Benchmark for cubic CsPbF3 (Pm-3m)

Volume
- measured: 21.77 Å³/atom (diffraction)
- calculated, PET-OMat-S+D3(BJ) (machine-learned potential): 23.06 Å³/atom
- calculated, CHGNet 0.3.0 (machine-learned potential): 23.7 Å³/atom
- calculated, PBE0: 23.05 Å³/atom
- calculated, PET-MAD-S 1.6 (machine-learned potential): 22.54 Å³/atom
- calculated, CHGNet 0.3.0+D3(BJ) (machine-learned potential): 23 Å³/atom
- calculated, PET-OMat-S (machine-learned potential): 23.53 Å³/atom
- calculated, hybrid DFT (HSE06): 23.08 Å³/atom
- calculated, PBE+D3(BJ): 23.4 Å³/atom
- calculated, WC: 22.47 Å³/atom
- calculated, PBEsol+D3(BJ): 21.86 Å³/atom
- calculated, DFT (r2SCAN): 22.57 Å³/atom
- calculated, DFT (PBE): 23.54 Å³/atom
- calculated, MS-PBEl: 23.71 Å³/atom
- calculated, DFT-LDA: 20.94 Å³/atom

Lattice constant a
- measured: 4.8 Å (diffraction)
- calculated, DFT (r2SCAN): 4.832 Å
- calculated, DFT (PBEsol): 4.805 Å
- calculated, DFT-LDA: 4.718 Å
- calculated, DFT (PBE): 4.896 Å

Density
- measured: 6 g/cm³
- calculated, DFT-LDA: 6.281 g/cm³
- calculated, r2SCAN+rVV10: 5.96 g/cm³
- calculated, hybrid DFT (HSE06): 5.71 g/cm³
- calculated, DFT (r2SCAN): 5.84 g/cm³
- calculated, rev-vdW-DF2: 5.77 g/cm³
- calculated, PBE0: 5.72 g/cm³
- calculated, DFT (PBEsol): 5.938 g/cm³
- calculated, DFT (PBE): 5.607 g/cm³